How well do first-principles methods describe Sr3In11 (Immm)?

### Volume
| source | value | notes |
|---|---|---|
| measured | 28.10 Å³/atom | 170 K, diffraction |
| r2SCAN+rVV10 | 27.86 Å³/atom | calculated |
| r²SCAN | 28.45 Å³/atom | calculated |